DFT (r2SCAN) run on Mn2Ga3 in P4/m, no spin finished: density of states within about 0.4 eV of the Fermi energy = 0.923 states/eV per atom, E − E_FM (FM-initialized reference) = 1018 meV per Mn atom
DFT (PBEsol) run on BaAg₂IrF₈ in P2/m, +4.5% biaxial strain in the (100) plane finished: magnetic moment = 0.1 Bohr magnetons per atom
DFT (PBEsol) run on TiSiSe in P4/nmm finished: bulk elastic modulus = 122 GPa
r²SCAN+rVV10 run on Y3Ni4Zn2 in C2/m finished: density of states within about 0.2 eV of the Fermi energy = 0.554 states/eV per atom
DFT (PBEsol) run on Hf₃TaNi₄ in P4/mmm finished: density of states within about 0.2 eV of the Fermi energy = 0.993 states/eV per atom
hybrid DFT (HSE06) run on CaIrO3-type Al2O3 in Cmcm finished: cell volume per atom = 8 Å³ per atom; vs expt.: Al2O3 (R-3c): volume 8.50 Å³/atom (diffraction)
rev-vdW-DF2 run on GaNbF₈ in Cmmm (remark: doubtful) finished: hole effective mass m_h* harmonically averaged over directions = 4.259 m₀
DFT (PBEsol) run on Cs₂AgBiBr₆ double perovskite, at 4.5 GPa (remark: without LO-TO splitting) finished: highest-frequency Γ mode without LO–TO splitting = 218 cm^-1; vs expt.: Cs2AgBiBr6 (Fm-3m) at ambient pressure: highest zone-centre phonon 175 cm⁻¹ (single crystal, Raman spectroscopy at 532 nm)
mBEEF run on RbLiAgF₆ in P-31c (remark: doubtful: the average over energy may be far from the value at the Fermi level itself, and can even change the other way) finished: density of states within about 0.4 eV of the Fermi energy = 0.606 states/eV per atom
DFT (PBEsol) run on ZrCo2Ga in Fm-3m, on the lattice of ZrPd2Ga finished: magnetic moment = 0.3 Bohr magnetons per atom
SevenNet-l3i5 (machine-learned potential) run on SrCu2SbF8 in P-1 (remark: without LO-TO splitting) finished: highest-frequency Γ mode without LO–TO splitting = 406 cm^-1
optB88-vdW run on Y₃ScGeBiS₂ in Pm finished: cell volume per atom = 24 Å³ per atom